{"compound": "CaWO₄", "space_group": "P2/c", "expt.": "CaWO4 (I41/a): volume = 13.03 Å³/atom (diffraction)", "method": "r2SCAN", "atomic volume [Å^3/atom]": 12.7}
{"compound": "LiBeSb", "space_group": "P63mc", "expt.": "volume = 16.78 Å³/atom (diffraction)", "method": "r2SCAN", "atomic volume [Å^3/atom]": 17.0}